DFT results

r²SCAN predicts that potassium cobalt manganese oxide (KCoMn$_{2}$O$_{6}$) (space group P6$_{3}$/mcm) has a cell volume per atom of 13.3 Å3/atom.
optB86b-vdW predicts that RbSbSe$_{3}$ (space group P$\bar{1}$) has a D$_{calc}$ of 4.69 g cm⁻³.
PBE predicts that MgCO3 (space group Pmmn) has a calculated E$_{g}$ of 4.50 eV.
r2SCAN+D4 predicts that S$_{2}$N$_{2}$ (space group P2$_{1}$/c) has a cell volume per atom of 16.6 Å3/atom.
r²SCAN predicts that intermetallic YIrPb (space group P$\bar{6}$2m) has a net spin moment of 0.00 μ_B/atom.
r²SCAN predicts that intermetallic LuScRuCu (space group P4/nmm) has a net spin moment of 0.00 μ_B/atom.
r2SCAN+rVV10 predicts that Sc$_{2}$CF$_{2}$ (space group P6$_{3}$mc) has a D$_{calc}$ of 3.69 g cm⁻³, a decomposition energy ΔE$_{d}$ (compound minus competing phases) of 12 meV/atom and a cohesive energy of the solid of 6.30 eV per atom.
r2SCAN+rVV10 predicts that rubidium lithium beryllium arsenide (Rb$_{3}$LiBe$_{4}$As$_{4}$) (space group P2$_{1}$/m) has a B$_{0}$ of 22 GPa.
r2SCANh predicts that zinc tantalum oxide (Zn$_{3}$Ta$_{2}$O$_{8}$) (space group C2/c) has a calculated minimum direct band gap of 5.38 eV, a calculated band gap including spin-orbit coupling of 5.26 eV, a D$_{calc}$ of 7.87 g cm⁻³ and a decomposition energy ΔE$_{d}$ (compound minus competing phases) of 10 meV/atom. Experiment gives it a band gap of 4.5 eV (powder, UV-Vis diffuse reflectance).
HSE06+D3 gives UNBr (space group P4/nmm) a net spin moment of 0.67 μ_B/atom.
r²SCAN gives technetium fluoride (TcF$_{4}$) (space group Fdd2) a maximum altermagnetic spin splitting of 0.13 eV, an average altermagnetic spin splitting of 0.038 eV and an energy gain of the most stable altermagnetic configuration over the lowest non-altermagnetic one of 13.2 meV per magnetic atom.
r²SCAN predicts that Rb2Ba3O3F2 (space group I4/mmm) has a D$_{calc}$ of 5.14 g cm⁻³, a decomposition energy ΔE$_{d}$ (compound minus competing phases) of 19 meV/atom and a cohesive energy of the solid of 4.57 eV per atom.
r2SCAN+U predicts that lithium nickel iron oxide (Li$_{4}$Ni$_{3}$Fe$_{4}$O$_{11}$) (space group C2/m) has a D$_{calc}$ of 5.09 g cm⁻³ and a decomposition energy ΔE$_{d}$ (compound minus competing phases) of 16 meV/atom.
r2SCAN+U predicts that barium cerium thorium oxide (Ba$_{2}$Ce$_{2}$Th$_{3}$O$_{11}$) (space group R$\bar{3}$m) has a calculated E$_{g}$ of 0.60 eV.
r²SCAN predicts that protactinium cobalt boride (PaCo$_{3}$B$_{2}$) (space group P6/mmm) has a maximum local magnetic moment of 0.45 Bohr magnetons, a J$_{s}$ of 0.13 T, an abs((N_↑ − N_↓)/(N_↑ + N_↓)) at E$_{F}$ of 29 % and a ferromagnetic stabilization energy relative to the lowest competing magnetic order of 11 meV per magnetic atom.
PBE predicts that rubidium hafnium oxide (Rb$_{2}$HfO$_{3}$) (space group P6$_{3}$/mcm) has a D$_{calc}$ of 5.98 g cm⁻³, a decomposition energy ΔE$_{d}$ (compound minus competing phases) of 177 meV/atom and a cohesive energy of the solid of 5.17 eV per atom.